TiMoSi2 [C2/m] by PET-MAD-S 1.6 (machine-learned potential) → volume 14.5 Å³/atom
SnS2 (tin(IV) sulfide) [Pbcn] by HSE06 → volume 22.2 Å³/atom
ScMoC2 [P6_3/mmc] by SG4 → volume 10.8 Å³/atom
SrAu2ZnAl2 [C2/m] by r2SCAN → volume 20.8 Å³/atom
Ir2InCd [P4/mmm] by MS-PBEl → volume 16.5 Å³/atom
Ni2AuAg3 [P4/mmm] by PBEsol → volume 14.6 Å³/atom
InSn [P4/mmm], under uniaxial strain of -1% in the [100] direction by r2SCAN (remark: doubtful: the k-mesh, or the interpolation on it, may be too coarse) → volume 26.8 Å³/atom
Pt2Co5NiGe4 [Fmm2] by HSE06 (remark: doubtful: the cell isn't fully relaxed) → volume 13.8 Å³/atom
LaCo2B2 [I4/mmm], (001) in-plane biaxial strain of -2% by LDA → volume 12.3 Å³/atom
CaYZn [I4mm] by SevenNet-l3i5 (machine-learned potential) → volume 28.3 Å³/atom
Mo6CuAl [Pm-3] by r2SCAN+SOC → volume 14.9 Å³/atom
kesterite-type copper zinc tin selenide, (001) in-plane biaxial strain of +2% by PBEsol → volume 23.0 Å³/atom [experiment: unstrained Cu2ZnSnSe4 (I-42m): volume 22.93 Å³/atom (diffraction)]
WSi2 (tungsten silicide) [Fddd] by vdW-DF3-opt1 → volume 13.5 Å³/atom [experiment: WSi2 (I4/mmm): volume 13.48 Å³/atom (diffraction)]
ScTlGeCl6 [P312] by PBEsol → volume 29.2 Å³/atom
Zn3InAlSe6 [R3] by r2SCAN → volume 24.8 Å³/atom
MoGe [P213] by HSE06 → volume 15.1 Å³/atom